CsTcO4 [Pnma] by DFT (r2SCAN) -> rigidity modulus 7.3 GPa, modulus of elasticity 19.1 GPa, Poisson's ratio (μ) 0.30, ρ 4.02 g/cm3, bulk modulus 15.6 GPa, A^U 0.55
Au2Ga6Pd [Immm] by DFT (r2SCAN) -> rigidity modulus 19.3 GPa, modulus of elasticity 53.8 GPa, Poisson's ratio (μ) 0.39, ρ 9.23 g/cm3, bulk modulus 84.1 GPa, A^U 0.67
CaSSeSr [R3m] by r2SCAN+rVV10 -> rigidity modulus 36.2 GPa, modulus of elasticity 88.8 GPa, Poisson's ratio (μ) 0.23, ρ 3.74 g/cm3, bulk modulus 54.0 GPa, A^U 0.45
Ca2YPd3 [Cmmm] by DFT (r2SCAN) -> rigidity modulus 27.4 GPa, modulus of elasticity 72.2 GPa, Poisson's ratio (μ) 0.32, ρ 6.26 g/cm3, bulk modulus 65.6 GPa, A^U 0.06
CuSY2 [Cmcm] by DFT (r2SCAN) -> rigidity modulus 39.1 GPa, modulus of elasticity 102 GPa, Poisson's ratio (μ) 0.30, ρ 5.27 g/cm3, bulk modulus 84.4 GPa, A^U 0.90
PtAlTaO6 [P42nm] by DFT (r2SCAN) -> rigidity modulus 111 GPa, modulus of elasticity 289 GPa, Poisson's ratio (μ) 0.31, ρ 8.77 g/cm3, bulk modulus 247 GPa, A^U 1.8
AgCa3S8Y3 [R-3m] by DFT (r2SCAN) -> rigidity modulus 39.8 GPa, modulus of elasticity 99.4 GPa, Poisson's ratio (μ) 0.25, ρ 3.56 g/cm3, bulk modulus 66.0 GPa, A^U 0.49
Au2Cu2Se7 [P-1] by r2SCAN+rVV10 -> rigidity modulus 12.8 GPa, modulus of elasticity 32.4 GPa, Poisson's ratio (μ) 0.27, ρ 6.40 g/cm3, bulk modulus 19.0 GPa, A^U 3.1
BiGaPd2Zr2 [I-42d] by DFT (r2SCAN) -> rigidity modulus 53.3 GPa, modulus of elasticity 140 GPa, Poisson's ratio (μ) 0.31, ρ 8.85 g/cm3, bulk modulus 122 GPa, A^U 0.18
Sr(OH)2·H2O [Pmc21] by r2SCAN+rVV10 -> rigidity modulus 23.1 GPa, modulus of elasticity 60.6 GPa, Poisson's ratio (μ) 0.31, ρ 3.16 g/cm3, bulk modulus 51.7 GPa, A^U 0.63
Ru4Sc3W [R-3m] by DFT (r2SCAN) -> rigidity modulus 97.0 GPa, modulus of elasticity 249 GPa, Poisson's ratio (μ) 0.28, ρ 9.47 g/cm3, bulk modulus 192 GPa, A^U 0.24
Ti4VZn [C2/m] by DFT (r2SCAN) -> rigidity modulus 50.2 GPa, modulus of elasticity 132 GPa, Poisson's ratio (μ) 0.31, ρ 5.22 g/cm3, bulk modulus 116 GPa, A^U 2.0
HfCoPdZn [F-43m] by DFT (r2SCAN) -> rigidity modulus 57.9 GPa, modulus of elasticity 155 GPa, Poisson's ratio (μ) 0.34, ρ 11.4 g/cm3, bulk modulus 157 GPa, A^U 0.88
WC-type NNb [P-6m2] by DFT (r2SCAN) -> rigidity modulus 226 GPa, modulus of elasticity 553 GPa, Poisson's ratio (μ) 0.22, ρ 8.17 g/cm3, bulk modulus 331 GPa, A^U 0.18 [measured: NNb (fcc, Fm-3m): density = 8.47 g/cm³; NNb (hexagonal epsilon-NNb, P63/mmc): Poisson's ratio = 0.272 (ceramic, 300 K, ultrasonic interferometry), bulk modulus = 373.3 GPa (ceramic, 300 K, ultrasonic interferometry); NNb (phase not stated): shear modulus = 156 GPa (isotropic average); NNb (ε, hexagonal, P63/mmc): Young's modulus = 480 GPa]
AgAu [I41/amd] by DFT (r2SCAN) -> rigidity modulus 29.2 GPa, modulus of elasticity 81.4 GPa, Poisson's ratio (μ) 0.39, ρ 14.5 g/cm3, bulk modulus 127 GPa, A^U 0.97
Al6HfMo [P4/mmm] by DFT (r2SCAN) -> rigidity modulus 98.1 GPa, modulus of elasticity 236 GPa, Poisson's ratio (μ) 0.20, ρ 5.73 g/cm3, bulk modulus 131 GPa, A^U 0.69